hexagonal BeLa2Sb2Te in P-6m2, #187 was studied in PET-OMat-S (machine-learned potential) (remark: doubtful: the cell is unstable against strain in DFT), where its elastic tensor component C11 equals 42.01 GPa, its elastic tensor component C12 equals 22.86 GPa, its elastic tensor component C13 equals 28.30 GPa, its elastic tensor component C33 equals 78.04 GPa and its elastic tensor component C44 equals -12.17 GPa. Within WC, rhombohedral NaAgNb2O6 in R3, #146 (remark: doubtful) is found to have a reciprocal of the direction-averaged inverse hole effective mass of 2.130 m_e. Within PBE+D3(BJ), rhombohedral AlB5N6 in R32, #155 (-1.6% [11-20] uniaxial strain) is found to have a unit cell dimension a of 4.513 Å, a lattice constant c of 19.53 Å, a density of 2.409 g/cm³, a mean nearest-neighbour (NN) spacing of 1.476 Å, a shortest B–X distance (X in the first shell) of 1.412 Å and a maximum first-shell B–neighbour separation r_max of 1.506 Å. Within PBEsol, a free-standing 2D crystal of W2MoS3Se3 (remark: doubtful) is found to have an EA of 3.83 eV. Within MACE-MPA-0 (machine-learned potential), monoclinic ordered In0.5Ga0.5Sb in Cm, #8 (Cm site ordering, fraction of unlike pairs = 54%) is found to have a longitudinal acoustic velocity (polycrystalline average) of 3.674 km s⁻¹, an isotropic aggregate VS of 1.980 km s⁻¹ and a Debye temperature ΘD from the average sound velocity of 205.4 K. Within PBE, hexagonal Cd2AsI in P-6m2, #187 (at 0.5 gigapascals) is found to have a near-Fermi-level density of states (DOS, window half-width ≈ 0.2 eV) of 0.227 states/eV per atom and an average electron speed at the Fermi level of 4.812 10⁵ m/s. Within MACE-MPA-0 (machine-learned potential), WMo2 in Fmmm (+2% uniaxial strain along [010]) is found to have an E(ε) − E(0) of 5.991 meV per atom and a stress along the uniaxial loading direction (positive for tension) of 6.022 GPa. tetragonal Cu3Al in P4/mmm, #123 (-4.5% [001] uniaxial strain) was studied in PBEsol, where its near-Fermi-level density of states (DOS, window half-width ≈ 0.2 eV) equals 0.284 states/eV per atom, its average electron speed at the Fermi level equals 10.00 10⁵ m/s and its stress along the uniaxial loading direction (positive for tension) equals 0.357 GPa. A sheet of InS (+0.5% biaxial strain in its plane) was studied in HSE06@PBE, where its theoretical band-gap energy equals 2.69 eV. Within PBE, Sc2AlN3 in P-3m1 is found to have a theoretical minimum direct band gap of 1.845 eV. Within r²SCAN+D3(BJ), monoclinic GeSi2O6 in C2, #5 (+1.5% [010] uniaxial strain) is found to have a theoretical band-gap energy of 5.27 eV. tetragonal CaSnO2 in P4mm, #99 was studied in SevenNet-l3i5+D3(BJ) (machine-learned potential), where its atomic volume equals 17.6 Å^3/atom. Within LDA, orthorhombic BaCo2CN in Fmmm, #69 is found to have a near-Fermi-level density of states (DOS, window half-width ≈ 0.2 eV) of 0.549 states/eV per atom. As measured, unstrained Ge (Fd-3m) has a volume of 22.63 Å³/atom (298 K, diffraction). Within LDA, lonsdaleite germanium (-0.5% [11-20] uniaxial strain) is found to have an atomic volume of 21.7 Å^3/atom. Experiment gives unstrained ZrN (Fm-3m) a volume of 11.99 Å³/atom (diffraction). Within PBEsol, cubic zirconium nitride (+4.5% (110) biaxial strain) is found to have an atomic volume of 12.5 Å^3/atom. Within r²SCAN+D3(BJ), hexagonal Hg (mercury) in P6/mmm, #191 (under uniaxial strain of +1.6% in the [0001] direction, other dimensions fixed) (remark: doubtful) is found to have a near-Fermi-level density of states (DOS, window half-width ≈ 0.2 eV) of 0.152 states/eV per atom.